{"compound": "Ga₂Al₃P₃Sb₂", "space_group": "Imm2", "method": "r2SCAN meta-GGA", "mean atomic volume [Å^3/atom]": 23.6}
{"compound": "Nb₅As₂P₃", "space_group": "P-6m2", "method": "HSE06 hybrid DFT", "mean atomic volume [Å^3/atom]": 16.3}
{"compound": "InAl5N6", "space_group": "P31m", "method": "r2SCAN-L", "mean atomic volume [Å^3/atom]": 11.1}
{"compound": "InGa3Sb4Se4", "space_group": "Cm", "method": "rVV10", "mean atomic volume [Å^3/atom]": 31.4}
{"compound": "TiCr₃", "space_group": "Immm", "method": "OFR2", "mean atomic volume [Å^3/atom]": 12.2}
{"compound": "CsNa₂LaCl₆", "space_group": "R3", "method": "SCAN+rVV10", "mean atomic volume [Å^3/atom]": 29.2}
{"compound": "Y₂CuIr", "space_group": "P4/mmm", "method": "PET-OMAD-S (machine-learned potential)", "mean atomic volume [Å^3/atom]": 19.6}
{"compound": "rock-salt CaTe", "space_group": "Fm-3m", "system": "-2.4% biaxial strain in the (001) plane", "method": "PET-OMat-S (machine-learned potential)", "mean atomic volume [Å^3/atom]": 31.5, "observed": "unstrained CaTe (Fm-3m): volume 31.93 Å³/atom (diffraction)"}
{"compound": "Na₂InAlSe₃S", "space_group": "P1", "method": "PET-OMAD-S (machine-learned potential)", "mean atomic volume [Å^3/atom]": 26.8}
{"compound": "RbSrSbCl6", "space_group": "P312", "method": "r2SCAN0", "mean atomic volume [Å^3/atom]": 35.5}
{"compound": "BiSb₃Se₄Te₂", "space_group": "Cm", "method": "rVV10", "mean atomic volume [Å^3/atom]": 30.6}
{"compound": "Sc2Si", "space_group": "Cmcm", "method": "r2SCAN meta-GGA", "mean atomic volume [Å^3/atom]": 20.5}
{"compound": "Cu3SbSe4", "space_group": "P-43m", "method": "r2SCAN meta-GGA", "mean atomic volume [Å^3/atom]": 22.6, "observed": "Cu3SbSe4 (I-42m): volume 22.59 Å³/atom (diffraction)"}
{"compound": "In₂SMoO₈", "space_group": "Cmmm", "method": "DFT (PBEsol)", "mean atomic volume [Å^3/atom]": 11.1}
{"compound": "Ti3PtN", "space_group": "Pmmm", "method": "r2SCAN+SOC", "mean atomic volume [Å^3/atom]": 13.5}
{"compound": "K₃Sc₃Se₂STe₃", "space_group": "Cm", "method": "TM", "mean atomic volume [Å^3/atom]": 28.0}
{"compound": "Sr₅MgO₆", "space_group": "C2/m", "method": "rigid-ion Morse (force field)", "mean atomic volume [Å^3/atom]": 15.8}
{"compound": "Li₃Au", "space_group": "Fm-3m", "method": "r2SCAN+D3(BJ)-ATM", "mean atomic volume [Å^3/atom]": 14.8, "observed": "volume 15.64 Å³/atom (diffraction)"}
{"compound": "BeCu₂SiTe₄", "space_group": "I-42m", "method": "HSE06 hybrid DFT", "mean atomic volume [Å^3/atom]": 25.2}
{"compound": "ZrAuIn2", "space_group": "P4/mmm", "method": "optB88-vdW", "mean atomic volume [Å^3/atom]": 21.0}
{"compound": "La₄ZrPb₃O₄", "space_group": "I4mm", "method": "HSE06 hybrid DFT", "mean atomic volume [Å^3/atom]": 24.4}
{"compound": "MgSb₂O₆ (magnesium antimonate)", "space_group": "P-31m", "method": "MS-PBEl", "mean atomic volume [Å^3/atom]": 12.1, "observed": "MgSb2O6 (P42/mnm): volume 10.97 Å³/atom (diffraction)"}
{"compound": "K2Mg2AsSb", "space_group": "P4mm", "method": "DFT (PBEsol)", "mean atomic volume [Å^3/atom]": 28.6}
{"compound": "CsBeBr₂Cl", "space_group": "Cmc2₁", "method": "r2SCAN meta-GGA", "mean atomic volume [Å^3/atom]": 32.6}